DFT results

Formula; Space group; Case; Functional; Remark; Result; expt.
Al4Se3Te3; P2/m; +1% biaxial strain in the (001) plane; DFT-LDA; -; density of states within about 0.2 eV of the Fermi level 0.200 states/eV per atom; -
MoTaTiW; #35; -; revTPSS; -; density of states within about 0.2 eV of the Fermi level 1.021 states/eV per atom; -
Ga4NPAs2; R3m; -; DFT (PBEsol); -; density of states within about 0.2 eV of the Fermi level 0.075 states/eV per atom; -
LaY; #187; under 8 GPa pressure; DFT-LDA; -; density of states within about 0.2 eV of the Fermi level 1.292 states/eV per atom; -
HfSe4Sn; -; two-dimensional crystal; DFT-LDA; -; density of states within about 0.2 eV of the Fermi level 0.205 states/eV per atom; -
Co7Mn; #35; uniaxially strained by +3% along [100], zero transverse strain; r2SCAN meta-GGA; -; "density of states within about 0.2 eV of the Fermi level 0.994 states/eV per atom; spin polarisation near the Fermi level -72.71 %; largest spin moment on one atom 3.447 μB"; -
B2 CoFe; Pm-3m; -; DFT (PBE); -; "density of states within about 0.2 eV of the Fermi level 0.719 states/eV per atom; spin polarisation near the Fermi level -61.57 %; shear modulus (Hill average) 92.08 GPa; Young's modulus (Hill average) 238.0 GPa; elastic constant C11 264.4 GPa; elastic constant C12 154.4 GPa"; -
C3Ge2; #160; biaxial ε_∥ = -1.5%, (0001) plane; r2SCAN+rVV10; -; "density of states within about 0.2 eV of the Fermi level 0.116 states/eV per atom; energy relative to the unstrained cell 7.055 meV/atom; mean in-plane stress, positive in tension -6.712 GPa"; -
VPtNi; C2/c; -; DFT (PBE); -; density of states within about 0.2 eV of the Fermi level 0.770 states/eV per atom; -
B3N4Sb; #25; -; DFT (PBEsol); -; density of states within about 0.2 eV of the Fermi level 0.214 states/eV per atom; -
MnP-type PdGe; Pnma; +2% biaxial strain in the (010) plane; DFT (PBE); -; density of states within about 0.2 eV of the Fermi level 0.299 states/eV per atom; -
L12 Ag3Mg; #221; -; WC; -; "density of states within about 0.2 eV of the Fermi level 0.292 states/eV per atom; mean Fermi velocity 11.97 10⁵ m/s"; -
TiTaRuCo5; Pmm2; -; WC; -; density of states within about 0.2 eV of the Fermi level 1.167 states/eV per atom; -
Si4TaTi2V; #47; under uniaxial strain of +2.4% in the [100] direction; DFT (PBE); -; density of states within about 0.2 eV of the Fermi level 0.601 states/eV per atom; -
Fe3N; #182; biaxial ε_∥ = +1%, (11-20) plane; DFT (PBEsol); -; "density of states within about 0.2 eV of the Fermi level 0.857 states/eV per atom; spin polarisation near the Fermi level -37.32 %; largest spin moment on one atom 2.006 μB; mean in-plane stress, positive in tension 3.577 GPa"; unstrained Fe3N (P6322): ordered moment = 2 μB (powder, for Fe, SQUID magnetometry)
C2Hf3N2V; #156; using the Nb3VC2N2 cell parameters; r2SCAN meta-GGA; -; density of states within about 0.2 eV of the Fermi level 0.639 states/eV per atom; -
PSc; #225; under 16 GPa pressure; DFT-LDA; -; density of states within about 0.2 eV of the Fermi level 0.137 states/eV per atom; -
L12 FeNi3; #221; -; WC; -; "density of states within about 0.2 eV of the Fermi level 0.762 states/eV per atom; spin polarisation near the Fermi level -58.13 %; largest spin moment on one atom 2.906 μB"; ordered moment = 3 μB (for Fe, ordered alloy, approximate value, neutron scattering)
HgLi2Pb; #194; using the Li2MgPb cell parameters; DFT (PBEsol); doubtful; density of states within about 0.2 eV of the Fermi level 0.104 states/eV per atom; -
Te2Zr; -; two-dimensional crystal, isotropic in-plane strain of -0.75%; DFT (PBEsol); -; "density of states within about 0.2 eV of the Fermi level 0.352 states/eV per atom; energy relative to the unstrained cell 0.988 meV/atom; mean in-plane stress, positive in tension -0.499 N/m"; -
CMoNZr; #123; using the HfZrCN cell parameters; AM05; -; "density of states within about 0.2 eV of the Fermi level 0.550 states/eV per atom; mean Fermi velocity 5.357 10⁵ m/s"; -
HfSi4Ta3; #25; -; DFT-LDA; -; density of states within about 0.2 eV of the Fermi level 0.466 states/eV per atom; -
Nb6PdPt; #123; biaxial ε_∥ = +1%, (110) plane; DFT (PBEsol); -; density of states within about 0.2 eV of the Fermi level 1.040 states/eV per atom; -
Cl2NbP2W; #187; -; DFT (PBEsol); doubtful: the k-mesh, or the interpolation on it, may be too coarse; density of states within about 0.2 eV of the Fermi level 0.543 states/eV per atom; -
WB4; Immm; -1.5% biaxial strain in the (001) plane; LDA (VWN); -; density of states within about 0.2 eV of the Fermi level 0.086 states/eV per atom; -
AlB2; #191; -; AM05; -; density of states within about 0.2 eV of the Fermi level 0.125 states/eV per atom; -
AlAsGaN; #156; -; DFT (PBE); -; density of states within about 0.2 eV of the Fermi level 0.131 states/eV per atom; -
beta-tin Ge; #141; -; DFT-LDA; -; "density of states within about 0.2 eV of the Fermi level 0.385 states/eV per atom; mean Fermi velocity 14.02 10⁵ m/s; energy relative to the P63/mmc structure 172.8 meV/atom"; -
CoPdSn4; #123; -; r2SCAN+rVV10; -; density of states within about 0.2 eV of the Fermi level 0.372 states/eV per atom; -
Al7Cu; #47; -; WC; -; density of states within about 0.2 eV of the Fermi level 0.392 states/eV per atom; -
CFe2In2Se; #99; biaxial ε_∥ = +1.6%, (001) plane; DFT (PBE); -; density of states within about 0.2 eV of the Fermi level 0.540 states/eV per atom; -
C3Ge2Pb3Sn2; #160; -; r2SCAN meta-GGA; -; density of states within about 0.2 eV of the Fermi level 0.217 states/eV per atom; -